With DFT (LDA), we obtain for orthorhombic InLiTe in Pnma a conduction-band effective mass of 0.23 m0. Calculations on monoclinic Si8CGe7 in C2 (+1.5% biaxial strain in the (001) plane, other dimensions held) with DFT (LDA) yield a conduction-band effective mass of 0.28 m0. With DFT (PBEsol), we obtain for cubic MgZnAl4O8 in F-43m (+1.5% biaxial strain in the (111) plane, other dimensions held) a conduction-band effective mass of 0.35 m0. Experiment gives ZnSe (F-43m) an electron mass of 0.13 m_e. With WC, we obtain for wurtzite ZnSe in P63mc a conduction-band effective mass of 0.08 m0. Calculations on an ultrathin sheet of Mo2SeS3 (+0.8% uniaxial strain along a shortest lattice vector) with GFN1-xTB (tight binding) yield a conduction-band effective mass of 0.54 m0. With DFT (r2SCAN), we obtain for rhombohedral SrAl2TiO6 in R32 (at 3 GPa) (remark: doubtful) a conduction-band effective mass of 1.69 m0. With PBEsol+D3, we obtain for Mg3H4O5 in P-3m1 (+2% uniaxial strain along [1-100], other dimensions held) a conduction-band effective mass of 0.42 m0. With DFT (PBE), we obtain for orthorhombic Sr2HfPbO6 in Amm2 a conduction-band effective mass of 0.25 m0. With mBJ, we obtain for rhombohedral NaLiTa2O6 in R3 (remark: doubtful) a conduction-band effective mass of 1.12 m0. Calculations on hexagonal HfSiC2 in P63mc with AM05 yield a conduction-band effective mass of 0.31 m0. With PW91, we obtain for hexagonal In2GaAlO6 in P-6m2 a conduction-band effective mass of 0.24 m0. Calculations on W3MoS7Se in P3m1 with GFN1-xTB (tight binding) (remark: doubtful) yield a conduction-band effective mass of 1.26 m0. When BaTiO3 (P4mm) is measured, the electron mass is 6.5 m_e (n-type). Calculations on cubic BaTiO3 in Pm-3m (+1.5% uniaxial strain along [110], other dimensions held) with DFT (r2SCAN) yield a conduction-band effective mass of 0.62 m0. Measurements on unstrained SiC (zincblende, F-43m) find an electron mass of 0.31 m_e. Calculations on 3C-SiC in F-43m (+3% uniaxial strain along [110], other dimensions held) with vdW-DF-cx yield a conduction-band effective mass of 0.30 m0. With DFT (PBE), we obtain for tetragonal perovskite PbTiO3 (+1% biaxial strain in the (001) plane) (remark: doubtful) a conduction-band effective mass of 0.76 m0. With DFT (r2SCAN), we obtain for orthorhombic Al4PAs3 in Amm2 a conduction-band effective mass of 0.30 m0.